At the r2SCAN meta-GGA level, FeLi4Sb2 (Pma2) shows a volume per atom of 19.0 A^3/atom. At the r2SCAN meta-GGA level, BaH2S2 (R-3m) shows a volume per atom of 22.0 A^3/atom. According to r2SCAN+rVV10, BaCaSb (I4/mmm) has a volume per atom of 37.2 A^3/atom. According to r2SCAN meta-GGA, HfBaCl6 (R-3) has a volume per atom of 30.7 A^3/atom. According to r2SCAN meta-GGA, Sc2Ni2Se3 (Imm2) has a volume per atom of 19.8 A^3/atom. At the r2SCAN meta-GGA level, Zn5MgO6 (Cm) shows a volume per atom of 11.8 A^3/atom. According to r2SCAN meta-GGA, ReTa2B2 (P4/mbm) has a volume per atom of 11.9 A^3/atom. According to r2SCAN+rVV10, TiZrBa2S6 (I4) has a volume per atom of 23.5 A^3/atom. At the r2SCAN meta-GGA level, LaOF (P-43m) shows a volume per atom of 16.0 A^3/atom. Measurements on LaOF (R-3m) find a volume of 15.96 Å³/atom (diffraction). According to r2SCAN+rVV10, InScSi2Te6 (R3) has a volume per atom of 31.1 A^3/atom. At the r2SCAN+rVV10 level, NaHgVO4 (Cmcm) shows a volume per atom of 13.8 A^3/atom. At the r2SCAN meta-GGA level, CsHIF7 (P-1) shows a volume per atom of 16.6 A^3/atom. As measured, it has a volume of 16.32 Å³/atom (120 K, diffraction). According to r2SCANh, AsP (P3m1) has a volume per atom of 25.3 A^3/atom. According to PBE0, TaLiOF4 (Imm2) has a volume per atom of 14.1 A^3/atom. According to HSE06 hybrid DFT, Ti4Pb3SrO12 (I4mm) has a volume per atom of 13.5 A^3/atom. At the r2SCAN+rVV10 level, RaLiCl3 (Pm-3m) shows a volume per atom of 23.4 A^3/atom. According to r2SCAN meta-GGA, beta-TeO3 has a volume per atom of 11.5 A^3/atom. Experimentally, it has a volume of 11.27 Å³/atom (diffraction). At the r2SCAN meta-GGA level, InHgBSe4 (I-4) shows a volume per atom of 25.9 A^3/atom. At the vdW-DF-cx level, CsHBr2Cl2 (C2/m) shows a volume per atom of 29.5 A^3/atom. According to r2SCAN meta-GGA, CaBe2Ge2-type Ni2ThP2 has a volume per atom of 15.1 A^3/atom. According to r2SCAN meta-GGA, SrSbS2Cl (Pnma) has a volume per atom of 26.9 A^3/atom. According to r2SCAN meta-GGA, CsSbAsF7 (Cm) has a volume per atom of 19.9 A^3/atom. At the r2SCAN meta-GGA level, Ba3Ni4P4H2 (P4/mmm) shows a volume per atom of 18.5 A^3/atom. According to r2SCAN meta-GGA, Li4ThGe2 (R-3m) has a volume per atom of 18.8 A^3/atom.